Formula, Symmetry, Theory, Volume [Å³/atom], experiment
La4Pt3Ga, Pmm2, DFT-r2SCAN, 26.0, -
HoRh3B, Pm-3m, DFT-r2SCAN, 14.4, volume 14.30 Å³/atom (diffraction)
ordered AgGa2.5Al2.5, C2/m, DFT-r2SCAN, 17.6, -
PdPt2Br6, C2/c, r2SCAN+rVV10, 27.1, -
Rb3MgCd2Cl9, P-3m1, r2SCAN+rVV10, 26.6, -
YAlH6, R-3m, DFT-r2SCAN, 8.4, -
C18H24CuN6O10, P-1, r2SCAN+rVV10, 8.5, -
Y2HfInN, P4/mmm, DFT-r2SCAN, 20.8, -
Ca2PtZn2, C2/c, DFT-r2SCAN, 21.6, -
Ba2MgBr6, P21/c, r2SCAN+rVV10, 32.0, -
KBiP4O12, P21, DFT-r2SCAN, 13.6, KBiP4O12 (P21/c): volume 13.50 Å³/atom (diffraction)
LaRh2Zn9, I41/amd, DFT-r2SCAN, 15.8, -
K2TcO4, C2/m, DFT-r2SCAN, 18.0, -
C15H12ClN3O4, Cc, r2SCAN+rVV10, 9.8, -
Ca2Ir3, Immm, DFT-r2SCAN, 20.5, -
Td-WTe2, -, r2SCAN+rVV10, 26.3, -
Tl2RuBr2F4, P-1, DFT-r2SCAN, 23.9, -
CrMn2GeN, I4/mcm, DFT-r2SCAN, 12.7, -
CaRhIrP2, P3221, DFT-r2SCAN, 17.7, -
Rh2PdSb, I4/mmm, DFT-r2SCAN, 15.4, -
BiSF, P63/mmc, DFT-r2SCAN, 21.7, -
Ra3ZnNb2O9, P-3m1, DFT-r2SCAN, 14.3, -
CeYTe6, Amm2, r2SCAN+rVV10, 30.7, -
Er5C2Br9, P21/c, r2SCAN+rVV10, 27.2, volume 27.84 Å³/atom (diffraction)